DFT results

- CdAl4Sb4S (R3m): LDA calculated band gap 0.58 eV
- TiMo3 (Fm-3m), (111) in-plane biaxial strain of +2%: BEEF-vdW volume per atom 16.1 Å3/atom
- LaSeH (P-6m2): GW (G0W0@r²SCAN) (remark: doubtful: the result may have an error that comes from the set-up or the analysis) strong optical absorption onset E_onset at 10 μm⁻¹ 4.267 eV, 589 nm reflectivity 20.15 %, RI at 589 nm 2.629, k (589 nm) 0.000, RI at 193 nm 2.600, k (193 nm) 1.904
- NaLiSnF6 (P312): GGA-PBEsol volume per atom 12.3 Å3/atom
- CIN (Pmmn): LDA formation energy per atom 0.46 eV per atom [experiment: CIN (R3m): formation enthalpy = 39.71 kcal/mol (298 K)]
- CsLaTe2 (P6_3/mmc): MACE-MPA-0 (machine-learned potential) volume per atom 44.4 Å3/atom
- Al7N3Sb2As2 (P1): GGA-PBEsol hole effective mass m_h* harmonically averaged over directions 0.866 mₑ, median optical transition energy E_med 3.372 eV
- Co4Pd3 (I4/mmm): EAM (force field) wavenumber of the lowest-lying optical phonon at the Brillouin zone centre (negative if imaginary) 73.39 cm-1
- C4H8N10O8 (P-1): rVV10 (remark: doubtful) hole effective mass m_h* harmonically averaged over directions 5.138 mₑ
- BaNiO2 (Cmcm): MACE-MPA-0 (machine-learned potential) volume per atom 16.6 Å3/atom [experiment: volume = 15.58 Å³/atom (diffraction)]
- Co9AgCu2 (P-1), biaxially strained by -1.5% in the (001) plane, cell otherwise fixed: r²SCAN DOS near E_F (about ±0.4 eV) 0.815 states/eV per atom, spin polarization near the Fermi level -69.18 %, maximum atom-resolved spin moment 1.912 Bohr magnetons
- Si2H6Cl5SeTa (Cmc21): LDA calculated min. direct gap 2.483 eV